How well do first-principles methods describe RbK2GdV2O8 (P-3m1)?

Volume
- measured: 17.03 Å³/atom (diffraction)
- calculated, DFT (r2SCAN): 16.93 Å³/atom
- calculated, r2SCAN+U: 16.93 Å³/atom